Computed values

ZnIn (P-6m2), on the lattice of CdIn / PBEsol+SOC / calculated band gap 0.0 eV
SnGeSiS6 (Cc) / GGA-PBE / calculated band gap 1.7 eV
rhombohedral CaNb2O6 (calcium metaniobate) (R3), cell parameters taken from PbNb2O6 / r²SCAN / calculated band gap 3.5 eV
Ni (I4/mmm), at 2 GPa / r²SCAN / calculated band gap 0.0 eV [experiment: Ni (Fm-3m) at ambient pressure: band gap 0 eV (a metal, no gap)]
AlN (aluminum nitride) / PBEsol0 / calculated band gap 6.1 eV [experiment: band gap 6.2 eV (2H, direct)]
BiSbS3 (P21/m) / HSE06@PBE / calculated band gap 0.9 eV
monoclinic PdNi3 (C2/m), uniaxial strain ∥ [001]: +2.4% / revPBE / calculated band gap 0.0 eV
rutile SnO2 (P42/mnm) / r²SCAN / calculated band gap 1.6 eV [experiment: band gap 3.7 eV (rutile)]
Si3Ge5 (P-43m) / PW91 / calculated band gap 0.3 eV
rhombohedral Li4Fe3CoO8 (R-3m), uniaxial ε_[0001] = +1%, ε_⊥ = 0 / GGA-PBEsol / calculated band gap 0.0 eV
LiTaF3 (P63/mmc), -2.4% uniaxial strain along [1-100] / GGA-PBE / calculated band gap 0.0 eV
rutile TiO2 (P42/mnm), -2.4% uniaxial strain along [001], other dimensions held / GW (G0W0 from PBE) / calculated band gap 3.2 eV [experiment: unstrained TiO2 (rutile, P42/mnm): band gap 3.0 eV (direct)]
monoclinic In4SiO8 (C2/m), under 1.5 GPa pressure / r²SCAN / calculated band gap 1.8 eV
BaCaZr2O6 (Fm-3m) / r²SCAN / calculated band gap 3.8 eV
tetragonal NaInTe2 (I4/mcm), under 0.5 GPa pressure / HSE06@PBE / calculated band gap 1.3 eV
YLuTa2O8 (C2), -2.4% biaxial strain in the (001) plane / HSE06@PBE / calculated band gap 5.9 eV
hexagonal ordered Si0.5Sn0.5 (P6_3mc) / GLLB-SC / calculated band gap 0.8 eV
W3MoS2Se6 (P3m1), -1.6% biaxial strain in the (0001) plane / HSE06@PBE / calculated band gap 1.0 eV
hexagonal WS2 (tungsten disulfide) (P6_3/mmc), -2.4% equibiaxial strain in (0001) / DFT-LDA / calculated band gap 0.8 eV [experiment: unstrained WS2 (P63/mmc): band gap 1.4 eV (bulk, indirect)]
PbFCl-type SrFCl, uniaxial strain ∥ [100]: +3% / PBE0@PBE / calculated band gap 8.1 eV
cubic Pt3Fe (Pm-3m), cell parameters taken from Pt3Sn / PW91 / calculated band gap 0.0 eV
GeSiO4 (Cmmm), -1% biaxial strain in the (001) plane / HSE06@PBE / calculated band gap 5.2 eV
orthorhombic LiFeH4 (Cmmm) / rev-vdW-DF2 / calculated band gap 0.0 eV
MgTe (Fm-3m), -2% uniaxial strain along [111] / PBEsol+D3(BJ) / calculated band gap 0.3 eV [experiment: unstrained MgTe (F-43m): band gap 3.67 eV (2 K)]
trigonal ordered MgS0.5Se0.5 (P3m1) / HSE06@PBE / calculated band gap 3.7 eV
monoclinic ordered Na0.5Li0.5AsSe2 (Cm) / HSE06@PBE / calculated band gap 0.9 eV
cubic Li7AgO4 (P-43m) / GGA-PBEsol / calculated band gap 2.3 eV
rhombohedral Zr3Si3N8 (R3), uniaxial ε_[0001] = +1%, ε_⊥ = 0 / PBE0@PBE / calculated band gap 4.5 eV
tetragonal ordered ZnS0.5Te0.5 (P-4m2) / PW91 / calculated band gap 1.1 eV [experiment: ZnS0.5Te0.5 (alloy): band gap 2.36 eV]
rhombohedral IrCo (R-3m) / WC / calculated band gap 0.0 eV
cubic Lu2ZnS4 (Fd-3m) / RPBE / calculated band gap 0.7 eV [experiment: Lu2ZnS4 (olivine type, Pnma): band gap 3.7 eV]
TiSn2S6, sheet / r²SCAN+rVV10 / calculated band gap 0.9 eV